DFT results

AlAuPt₂ (space group P4/mmm, no. 123); optB86b-vdW; atomic volume: 15.4 A^3/atom
ordered ZnS₀.₈Te₀.₂ (space group R3m, no. 160), 1.5 GPa; rev-vdW-DF2 (remark: doubtful: the gap is so narrow that the bands may be crossed or inverted); theoretical bandgap energy: 0.14 eV
Al₃Co₂Ru (space group P4/mmm, no. 123); GGA-PBEsol; formation energy per atom: -0.62 eV per atom
RuSr₂N₂ (space group I4/mmm, no. 139); GGA-PBEsol; Voigt–Reuss–Hill shear modulus: 35.68 GPa; Young's modulus E in the Hill approximation: 92.12 GPa; C11: 96.90 GPa; C12: 60.85 GPa; C13: 43.85 GPa; C33: 183.2 GPa
SnCuScMg (space group F4̄3m, no. 216); PET-OMAD-S (machine-learned potential); atomic volume: 18.7 A^3/atom
AcRbTe₂ (space group P6₃/mmc, no. 194); r2SCAN+D4+SOC; formation energy per atom: -1.75 eV per atom
InGa2Sb3 (space group Imm2); GGA-PBEsol; bulk modulus B0: 48 GPa
Nb₃WSe₄Te₄ (space group P3m1, no. 156); SCAN+rVV10; theoretical bandgap energy: 0.00 eV
BiCaBO₄ (space group C2/m, no. 12); MACE-MPA-0+D3(BJ) (machine-learned potential); formation energy per atom: -2.42 eV per atom
Li₄Cs₄PoTe₃ (space group I4mm, no. 107); r2SCAN+rVV10; formation energy per atom: -1.23 eV per atom
Pb₄PtPd₃ (space group Pm, no. 6); r²SCAN; atomic volume: 21.4 A^3/atom
ordered IrSi₁.₅Ge₀.₅ (space group Pm, no. 6); HSE12s; atomic volume: 15.6 A^3/atom
ZrHf₃CN₃ (space group Pm3̄m, no. 221), -0.8% equibiaxial strain in (110); r2SCAN+SOC; average DOS within approximately ±0.2 eV of the Fermi level: 0.267 states/eV per atom
CdZnMgSe₂Te (space group Cm, no. 8); HSE; atomic volume: 28.2 A^3/atom
TiSrF₆ (space group R3̄, no. 148); HSE06+BSE; ground-state direct-exciton binding energy: 3.979 eV; energy of the first bright exciton: 4.364 eV; refractive index n at 589 nm with electron-hole interaction: 1.532
In₃Hg₂CdSb₃S₃ (space group Cm, no. 8); r²SCAN; density ρ: 5.920 g/cm^3; average distance from each atom to its closest neighbor: 2.613 Å; length of lattice vector a: 7.731 Å; lattice parameter b: 13.43 Å; unit-cell parameter c: 7.578 Å; angle β between the conventional lattice vectors a and c: 109.8 °
AlN (space group F4̄3m, no. 216), under uniaxial strain of -0.5% in the [111] direction; DFT-LDA; theoretical smallest valence-to-conduction band gap at the same k-point: 4.641 eV; vs observed: AlN (F-43m): smallest direct gap = 5.93 eV (film, spectroscopic ellipsometry)
SiSbSe₃ (space group R3̄, no. 148); SevenNet-0+D3(BJ) (machine-learned potential); bulk modulus B0: 25 GPa
GaSb (space group P4₂/mnm, no. 136); HSE; atomic volume: 30.6 A^3/atom
ordered CoGa₀.₅Al₀.₅ (space group P4/mmm, no. 123); r²SCAN; atomic volume: 11.4 A^3/atom
Cu₂Ag₂TiZr₃ (space group I4mm, no. 107); PET-OMat-S (machine-learned potential); transverse elastic wave velocity in the polycrystal: 2.389 km s⁻¹; θD^el: 303.0 K
zinc-blende GaAs (space group F4̄3m, no. 216), under uniaxial strain of +2.4% in the [111] direction; PET-OMat-S+D3(BJ) (machine-learned potential) (remark: without LO-TO splitting); maximum zone-center phonon frequency (no LO-TO splitting): 261 cm⁻¹; vs observed: unstrained GaAs (F-43m): highest zone-centre phonon = 269 cm⁻¹ (far-infrared ellipsometry)
NbTlNa₂O₄ (space group I4̄2m, no. 121); r2SCAN+D3(BJ); formation energy per atom: -2.16 eV per atom
ordered TiGe₀.₂₅Si₁.₇₅ (space group P4mm, no. 99); GGA-PBEsol; formation energy per atom: -0.45 eV per atom
CdHgMg4S6 (space group P3m1); HSE; lowest optical phonon frequency at Γ (imaginary shown as negative): 28.76 cm⁻¹
SnSbAsO6 (space group P312); HSE (remark: without LO-TO splitting); maximum zone-center phonon frequency (no LO-TO splitting): 705 cm⁻¹
AlGa₂BAs₄ (space group P4̄2m, no. 111); DFT-LDA; C13: 63.05 GPa; C33: 131.1 GPa; C44: 65.83 GPa; polycrystalline Poisson's ratio ν (Hill average): 0.251; empirical-model Hv: 7.935 GPa; aggregate compressional wave velocity VP: 5.628 km s⁻¹
AlGaBeSe₄ (space group I4̄, no. 82), -0.8% equibiaxial strain in (001); B3LYP+SOC; theoretical smallest valence-to-conduction band gap at the same k-point: 2.834 eV; strain-induced change in total energy: 0.741 meV/atom; average in-plane stress (tensile positive): -0.643 GPa
Cd₂Cs₂SSe₂ (space group C2/m, no. 12); HSE; theoretical bandgap energy: 2.31 eV
AlInPSb (space group P222₁, no. 17); GGA-PBEsol; formation energy per atom: -0.18 eV per atom
YRb₃Cl₆ (space group R3̄, no. 148); HSE03; lowest optical phonon frequency at Γ (imaginary shown as negative): 47.04 cm⁻¹
Ir₃W (space group Pm3̄m, no. 221); r²SCAN; electron-phonon resistivity at 300 K: 19.5 μΩ·cm